First-principles data

DFT-r2SCAN gives calcium fluoroberyllate in P6₂22 a volume of 14.2 Å³/atom.
Experimentally, HgKSbS3 (C2/c) has a volume of 26.51 Å³/atom (diffraction). r2SCAN+rVV10 gives HgKSbS₃ in P2₁/c a volume of 27.1 Å³/atom.